AuScMg (P-62m, hexagonal) was studied in PET-OMat-S (machine-learned potential) (remark: doubtful: it relaxed to a cell whose proportions differ from the given one's by over 8%), where its cell volume per atom equals 20.4 Å^3/atom.
PtCo<sub>6</sub>Ge<sub>4</sub> (P3m1, trigonal) was studied in optB86b-vdW, where its cell volume per atom equals 13.1 Å^3/atom.
Within SevenNet-0 (machine-learned potential), Al<sub>2</sub>Ni<sub>4</sub>IrRuC (P4/mmm, tetragonal) (+2.4% uniaxial strain parallel to [110]) is found to have a cell volume per atom of 11.9 Å^3/atom.
Within PBEsol, Co2AgS4 (Fd-3m) is found to have a cell volume per atom of 15.7 Å^3/atom.
Within r2SCAN, CoZr4N5 (I4/m) (spins alternating (101) planes) is found to have a cell volume per atom of 11.7 Å^3/atom.
Within PBEsol, BiPTe (Pnma, orthorhombic) is found to have a cell volume per atom of 27.0 Å^3/atom.
Ni<sub>2</sub>MnRhSe<sub>8</sub> (C2/m, monoclinic) (pressure: 2 GPa) was studied in r2SCAN+rVV10 (remark: not the ground state), where its cell volume per atom equals 18.5 Å^3/atom.
BaAl2ZrO6 (P21/c) was studied in MACE-MPA-0 (machine-learned potential), where its cell volume per atom equals 14.3 Å^3/atom.
Ru<sub>3</sub>YbB<sub>2</sub> (P6/mmm, hexagonal) was studied in TPSS, where its cell volume per atom equals 12.9 Å^3/atom. In experiments on it, the volume is 12.89 Å³/atom (diffraction).
2H-TaS2 (P63/mmc) was studied in HSE06+D3(BJ), where its cell volume per atom equals 18.0 Å^3/atom. As measured, it has a volume of 19.18 Å³/atom (diffraction).
MoTlOCl4 (C2) (+1% uniaxial strain along [001]) was studied in r2SCAN+rVV10, where its cell volume per atom equals 23.5 Å^3/atom.
NbP<sub>6</sub>O<sub>12</sub> (R-3, rhombohedral) (biaxial ε<sub>∥</sub> = -1.2%, (0001) plane) was studied in rev-vdW-DF2, where its cell volume per atom equals 14.1 Å^3/atom.
Within r2SCAN+rVV10, Au<sub>5</sub>Cr<sub>3</sub> (Cmmm, orthorhombic) (pressure: 6 GPa) (remark: not the ground state) is found to have a cell volume per atom of 16.1 Å^3/atom.
Rh<sub>3</sub>Mn<sub>2</sub>Ge (P-3m1, trigonal) (pressure: 9 GPa) was studied in rVV10, where its cell volume per atom equals 13.7 Å^3/atom.
Within r2SCAN, Na<sub>2</sub>HCl (P4/mmm, tetragonal) is found to have a cell volume per atom of 19.2 Å^3/atom.
AlCd<sub>2</sub>AgS<sub>4</sub> (I-42m, tetragonal) was studied in PBEsol, where its cell volume per atom equals 22.7 Å^3/atom.
WV<sub>3</sub>Ta<sub>2</sub> (R-3m, rhombohedral) (biaxial ε<sub>∥</sub> = +2%, (11-20) plane) was studied in HSE06, where its cell volume per atom equals 15.7 Å^3/atom.
Fe<sub>2</sub>NbMn<sub>3</sub> (P4/mmm, tetragonal) was studied in LDA (remark: doubtful: it relaxed to a cell whose proportions differ from the given one's by over 8%), where its cell volume per atom equals 11.5 Å^3/atom.
Within r2SCAN, calcium dihydride (Fm-3m, cubic) (relaxed from Pa-3) is found to have a cell volume per atom of 13.3 Å^3/atom. Measurements on CaH2 (Pnma) find a volume of 12.23 Å³/atom (293 K, diffraction).
Within r2SCAN, Ag<sub>6</sub>AsPO<sub>8</sub> (R3, rhombohedral) (biaxial ε<sub>∥</sub> = -3%, (10-10) plane) is found to have a cell volume per atom of 13.9 Å^3/atom.
SnPbTe<sub>2</sub> (P4/mmm, tetragonal) was studied in MS-PBEl, where its cell volume per atom equals 33.2 Å^3/atom.
Pd<sub>2</sub>CoTi<sub>3</sub>Ge<sub>3</sub> (Amm2, orthorhombic) was studied in r2SCAN, where its cell volume per atom equals 14.9 Å^3/atom.
Within r2SCAN, Sn5SSe3Te (I4mm) is found to have a cell volume per atom of 28.4 Å^3/atom.
fluorite-type plumbic oxide (pressure: 4.5 GPa) was studied in HSE06, where its cell volume per atom equals 11.9 Å^3/atom. Measurements on PbO2 (P42/mnm) at ambient pressure find a volume of 13.87 Å³/atom (diffraction).